{"formula": "LuMn6Se8", "sg": "Fm-3m", "case": "+1% uniaxial strain along [111]", "xc": "DFT-r2SCAN", "remark": "not the ground state", "volume [Å³/atom]": 30.9}
{"formula": "NbV₅", "sg": "Cmmm, orthorhombic", "case": "-0.5% (001) biaxial strain", "xc": "DFT-PBEsol", "volume [Å³/atom]": 13.7}
{"formula": "AuCu3-type YSn₃", "sg": "Pm-3m, cubic", "xc": "DFT-r2SCAN", "volume [Å³/atom]": 25.8}
{"formula": "GaScB6N8", "sg": "Pmm2", "case": "at 1 GPa", "xc": "r2SCAN+rVV10", "volume [Å³/atom]": 9.6}
{"formula": "C₁₀H₁₂N₂", "sg": "Cc, monoclinic", "case": "external pressure of 1.5 GPa", "xc": "rVV10", "volume [Å³/atom]": 8.0, "measured": "C10H12N2 (Cc) at ambient pressure: volume 8.86 Å³/atom (100 K, diffraction)"}
{"formula": "Al₆Pb₅", "sg": "R-3c, rhombohedral", "xc": "DFT-r2SCAN", "volume [Å³/atom]": 27.0}
{"formula": "CdGa₄Sb₄S", "sg": "R3m, rhombohedral", "case": "+0.8% uniaxial deformation along [11-20]", "xc": "WC", "volume [Å³/atom]": 28.4}
{"formula": "Y₃ZnGa₂", "sg": "I4/mmm, tetragonal", "case": "-3% (001) biaxial strain", "xc": "DFT-PBEsol", "volume [Å³/atom]": 21.4}
{"formula": "SrPd5Ge2", "sg": "Immm", "case": "at 9 GPa", "xc": "DFT-PBEsol", "volume [Å³/atom]": 16.4}
{"formula": "TaW₂S₂Se₄", "sg": "P3m1, trigonal", "case": "external pressure of 1 GPa", "xc": "HSE06+D3(BJ)", "volume [Å³/atom]": 18.9}
{"formula": "Ta4Pt5Pd", "sg": "P4/mmm", "case": "+4.5% uniaxial strain along [100]", "xc": "DFT-PBEsol", "volume [Å³/atom]": 16.0}
{"formula": "TaS₂", "sg": "Pa-3, cubic", "xc": "DFT (LDA)", "volume [Å³/atom]": 17.5, "measured": "TaS2 (Fmm2): volume 35.06 Å³/atom (diffraction)"}